Computed values

When Ta3WCN3 [Pm, no. 6] is calculated with DFT (PBEsol), the wavenumber of the lowest-lying optical phonon at the Brillouin zone centre (negative if imaginary) is 157.5 cm^-1.
When SrSe (Fm-3m) is measured, the volume is 30.23 Å³/atom (diffraction). We ran AM05 on rock salt strontium selenide and found that its V/N is 30.2 Å^3/atom.
In the lab, unstrained GaN (P63mc) shows an electronic permittivity of 5.5. In the lab, unstrained GaN (hexagonal, P63mc) shows a refractive index of 2.33 (at 1240 nm, at 1 eV). We ran DFT (PBEsol) on gallium(III) nitride (GaN) [R3m, no. 160] (+1.6% biaxial strain in the (0001) plane, other dimensions held) and found that its wavenumber of the lowest-lying optical phonon at the Brillouin zone centre (negative if imaginary) is 87.68 cm^-1, its average ε_∞ is 6.180 and its n_∞ (orientational average) is 2.486.
When Nb4GeC2Sb [P-6m2, no. 187] is calculated with HSE06 hybrid DFT, the mean density of states in a window of roughly ±0.2 eV centred on E_F is 0.429 states/eV per atom.
We ran GFN1-xTB (tight binding) on InGaAlP3 [Cc, no. 9] and found that its Θ_D (elastic) is 358.3 K.
When HfRuI6 [P-31m, no. 162] (+1.5% biaxial strain in the (0001) plane) is calculated with rVV10, the wavenumber of the lowest-lying optical phonon at the Brillouin zone centre (negative if imaginary) is -50.24 cm^-1.
We ran r2SCAN+D3(BJ) on Cs3RbTe2 [P-4m2] (remark: without LO-TO splitting) and found that its highest optical phonon frequency at Γ is 83 cm^-1.
When GaAl4As4Sb [Imm2, no. 44] is calculated with DFT-LDA (remark: doubtful: it includes the strain energy of another functional's geometry), the ΔH_f is -0.38 eV/atom.
We ran SevenNet-l3i5 (machine-learned potential) on ScAgCuIn [F-43m] and found that its ΔH_f is -0.30 eV/atom.
When In2AlGaS4 [I-42m, no. 121] is calculated with r2SCAN meta-GGA, the V/N is 22.9 Å^3/atom.
When MoRh6Sn [P4/mmm] is calculated with DFT (PBEsol), the bulk modulus B is 264 GPa.
We ran r2SCAN meta-GGA on NaPN2 [I-42d, no. 122] (on the lattice of CuPN2) and found that its static ε_r is 7.2.
When Cd4SSeTe2 [R3m] (at 3 GPa) is calculated with revTPSS, the mean density of states in a window of roughly ±0.2 eV centred on E_F is 0.222 states/eV per atom.
We ran r2SCAN meta-GGA on MgV2S6 [C2/m, no. 12] and found that its CBM effective mass is 1.19 m_0.
We ran MS1 on SrSn2Br5Cl [Cm] (remark: doubtful: it includes the strain energy of another functional's geometry) and found that its ΔH_f is -1.32 eV/atom.
We ran r2SCAN meta-GGA on Zr2InB2 [Cmmm] and found that its volumetric mass density is 6.899 g/cm³, its average nearest-neighbor distance is 2.286 Å, its cell length a is 3.139 Å, its unit cell dimension b is 14.35 Å, its cell length c is 3.408 Å and its mean Zr-site bond distance (CN = 6) is 2.512 Å.